Calculated properties

Experiment gives K2Sn2O3 (R-3m) a volume of 21.28 Å³/atom (diffraction). We ran DFT (PBEsol) on K2Sn2O3 [Cm] and found that its volume is 21.1 Å³/atom.
In the lab, BaO (Fm-3m) shows a cohesive energy of 5.12 eV per atom (atomization enthalpy at 298 K, from measured heats, thermochemical cycle). In the lab, BaO (halite, Fm-3m) shows a density of 6.09 g/cm³ (calculated from molar volume). When NiAs-type BaO [P63/mmc] is calculated with r2SCAN meta-GGA, the density is 6.20 g/cm³, the energy above competing phases is 15 meV/atom and the cohesive energy is 5.18 eV/atom.
When Cd2SiO4 [Fddd] is calculated with r2SCAN meta-GGA, the hole mass in the heaviest direction is 4.18 mₑ, the holes' distance to the next band at their edge is 0.12 eV, the electrons' least distance to the next band, among the states near their edge is 3.57 eV and the holes' least distance to the next band, among the states near their edge is 0.00 eV.
We ran r2SCAN meta-GGA on CdZnGe2O6 [R3] and found that its density-of-states mass of the electrons is 0.24 mₑ, its electron mass in the lightest direction is 0.25 mₑ, its electron mass in the heaviest direction is 0.25 mₑ, its electrons' distance to the next band at their edge is 3.88 eV, its density-of-states mass of the holes is 15.41 mₑ and its hole mass in the lightest direction is 2.49 mₑ.
We ran PBEsol, harmonic on ThNi2Zn3 [P6/mmm] (element: Zn) and found that its lowest optical phonon at Γ (negative if imaginary) by PBEsol is 108 cm⁻¹, its highest phonon at Γ without the LO shift by PBEsol is 273 cm⁻¹, its lowest phonon among the waves that double the cell (negative if imaginary) by PBEsol is 76 cm⁻¹, its most imaginary phonon (negative, or 0 if there is none) by PBEsol is 0 cm⁻¹, its top of the phonon spectrum by PBEsol is 287 cm⁻¹ and its mean phonon frequency by PBEsol is 143 cm⁻¹.
When NaAlSi2S6 [Cc] is calculated with r2SCAN meta-GGA, the volume is 23.5 Å³/atom.
When HfNb4SnC4 [R-3m] is calculated with DFT (PBEsol), the net moment is 0.00 μB/atom.
When Ta2WOs [Fm-3m] is calculated with r2SCAN meta-GGA, the energy of formation is -0.35 eV/atom.
When Ac3Th [P4/mmm] is calculated with DFT (PBEsol), the logarithmic mean energy of the phonons that couple is 6.5 meV, the London penetration depth without defects is 68 nm, the coherence length without defects is 30 nm, the spread of the superconducting gap over the Fermi surface is 15 % and the product of λ and the phonons' mean square energy is 64 meV².
When TaRhP2 [P63/mmc] (wavelength: 633, thickness: 10) is calculated with r2SCAN meta-GGA, the least plasma energy over polarisations is 3.55 eV, the reflectance at 633 nm is 56 %, the plasmonic quality −ε1/ε2 at 633 nm is 0.06, the lightness L* is 75, the redness a* is 6 and the yellowness b* is 9.
We ran r2SCAN meta-GGA on Zn4P5I [I-4] and found that its energy of formation is -0.33 eV/atom.
When LaP3O9 [C2221] is calculated with r2SCAN meta-GGA, the net moment is 0.00 μB/atom.